r²SCAN gives popovite (Cu₅As₂O₁₀) (remark: doubtful) a calculated band gap of 0.73 eV. HSE06+D3(BJ)-ATM predicts that the (001) surface of SrSi2 (space group P4332) (6.5 Å film) has a calculated band gap of 0.00 eV. Experiment gives bulk SrSi2 (SrSi2 type, P4332) a band gap of 0.04 eV (thermal gap from carrier density at 180-300 K, Hall carrier density). HSE03 gives the (100) surface of SrSnN₂ (space group P4/nmm, no. 129) (thickness t = 4.0 Å) a calculated band gap of 1.08 eV. LDA (VWN) gives WMoS₂Se₂ (space group Cm, no. 8) a calculated band gap of 0.81 eV. As measured, WMoS2Se2 (alloy, P63/mmc) has an optical gap of 1.74 eV (nanostructure, UV-Vis absorbance).